Calculated properties

the hafnium niobium sulfide HfNbS4 (C2/m, no. 12) was studied in LAK, where its near-Fermi-level density of states (DOS, window half-width ≈ 0.2 eV) equals 0.408 states/eV per atom.
AlInIr2Ti2Mg2 (P-4m2, no. 115) was studied in MVS (remark: doubtful), where its electron effective mass equals 1.00 m_0.
Ge3Si2C3 (Fmm2, no. 42) was studied in vdW-DF2, where its average volume per atom equals 15 A^3/atom.
intermetallic CoRu5Sn6 (C2/m, no. 12) was studied in PBEsol, where its average volume per atom equals 19 A^3/atom.
In4NAs3 (P3m1, no. 156) (under uniaxial strain of +2% in the [0001] direction) was studied in r2SCAN+rVV10, where its average volume per atom equals 25 A^3/atom.
Within GW (G₀W₀@PBE), the gallium aluminum phosphide GaAl2P3 (P3m1, no. 156) (uniaxially strained by +1.6% along [0001], zero transverse strain) is found to have a computed Eg (direct) of 2.872 eV.
Within PBEsol0, MgIn2Se4 (I-4) is found to have a computed Eg (direct) of 2.909 eV.
Within r2SCAN, Al3GaP2Sb2 (Cm, no. 8) is found to have a computed Eg (direct) of 0.863 eV.
Ni3Pd3GeSi5 (P4mm, no. 99) (under uniaxial strain of -2.4% in the [110] direction) was studied in HSE12s, where its computed band gap equals 0.0 eV.
Within PBEsol, intermetallic BaSn (P4/mmm, no. 123) (remark: doubtful) is found to have a near-Fermi-level density of states (DOS, window half-width ≈ 0.2 eV) of 0.492 states/eV per atom, a mean magnitude of the group velocity on the Fermi surface of 7.517 10⁵ m/s and a ΔE relative to P63/mmc of -93.73 meV/atom.
ReAu3Cu (C2/c) was studied in HSE06 (remark: doubtful: it includes the strain energy of another functional's geometry), where its formation energy from the elements equals 0.5 eV per atom.
Within PBEsol, Sn2GeSi5 (P1, no. 1) is found to have a formation energy from the elements of 0.1 eV per atom.
Within PBEsol, cubic perovskite lead metastannate is found to have an average volume per atom of 14 A^3/atom. As measured, PbSnO3 (Fd-3m) has a volume of 15.39 Å³/atom (diffraction).
monoclinic CaGe2O5 (under +3.6% shear between [100] and [010]) was studied in HSE06, where its computed Eg (direct) equals 4.649 eV, its total energy per atom referenced to zero strain equals 2.824 meV/atom and its shearing stress (τ) equals 2.205 GPa.
Within r2SCAN, the manganese cobalt selenide MnCo2Se4 (C2/m, no. 12) is found to have a formation energy from the elements of -0.5 eV per atom.
Sc2Bi2TeSe (P4mm) (+2% biaxial strain in the (100) plane) was studied in HSE06, where its total energy per atom referenced to zero strain equals 5.706 meV/atom and its mean in-plane stress σ∥ (positive = tensile) equals 1.602 GPa.
the iron cobalt arsenide Fe4CoAs4 (I4/m, no. 87) was studied in MACE-MPA-0 (machine-learned potential), where its formation energy from the elements equals -0.1 eV per atom.
intermetallic Nb3FeCu (Fmmm, no. 69) ((001)-plane biaxial strain: -1.5%) was studied in r2SCAN, where its unit-cell parameter a equals 5.191 Å, its unit cell dimension b equals 8.376 Å, its c lattice constant equals 14.47 Å, its density equals 8.408 g/cm3, its average distance from each atom to its closest neighbor equals 2.458 Å and its d_min(Nb–first shell) equals 2.492 Å.
Within r2SCAN, VSnS3Se (Ima2) is found to have a magnetization M of 0.2 Bohr magnetons per atom.
Rh2CoAl3 (P4/mmm) was studied in LDA (VWN) (remark: doubtful: the smearing may have much effect on the result), where its maximum site-projected spin moment equals 0.000 μ_B.
intermetallic LaMoAl4 (Pmma, no. 51) (constrained to the LaFeAl4 lattice) was studied in PBEsol, where its near-Fermi-level density of states (DOS, window half-width ≈ 0.4 eV) equals 0.648 states/eV per atom, its degree of spin polarisation around EF equals -0.61 % and its maximum site-projected spin moment equals 0.311 μ_B.
intermetallic Sr2Co2In (Immm, no. 71) (alternating spin-up and spin-down (001) planes) was studied in r2SCAN, where its magnetization M equals 0.0 Bohr magnetons per atom.
Ga6NAs5 (P3m1, no. 156) (constrained to the Ga6NP5 lattice) was studied in r2SCAN, where its computed band gap equals 0.0 eV.
Within PBEsol, a sheet of SnS2 (+1.2% biaxial strain in its plane) is found to have a min. optical phonon freq. at Γ (imag. as negative) of 192.1 cm-1.
Within SevenNet-0 (machine-learned potential), intermetallic Ca5Pt4 (C2/m, no. 12) ((001)-plane biaxial strain: +0.75%) is found to have an average volume per atom of 24 A^3/atom.
Sn4Zn4Se7Te (P3m1) was studied in r2SCAN, where its formation energy from the elements equals -0.5 eV per atom.
the calcium bismuth tin oxide CaBi2SnO6 (R3, no. 146) was studied in LDA, where its formation energy from the elements equals -2.0 eV per atom.
W3MoS7Te (P3m1) was studied in SOGGA, where its hole eff. mass (directional harmonic avg.) equals 1.162 m_0.
the indium gallium arsenide In3GaAs4 (I4/mmm, no. 139) (external pressure of 2 GPa) was studied in r2SCAN+D3(BJ), where its computed band gap equals 0.0 eV. In the lab, In3GaAs4 (alloy, F-43m) at ambient pressure shows a band gap of 0.57 eV (13 K, photoluminescence).
selenium(IV) oxide (Pmc2_1, no. 26) ((100)-plane biaxial strain: -1.5%) was studied in rev-vdW-DF2 (remark: doubtful: it relaxed to a cell whose proportions differ from the given one's by over 8%), where its average volume per atom equals 14 A^3/atom. When unstrained SeO2 (P42/mbc) is measured, the volume is 14.58 Å³/atom (139 K, diffraction).
Within r2SCAN, the potassium palladium sulfide K2PdS2 (Immm, no. 71) is found to have a computed Eg (direct) of 1.829 eV.
the chromium aluminum boride Cr3AlB4 (Pmmm, no. 47) was studied in PBEsol, where its formation energy from the elements equals -0.5 eV per atom.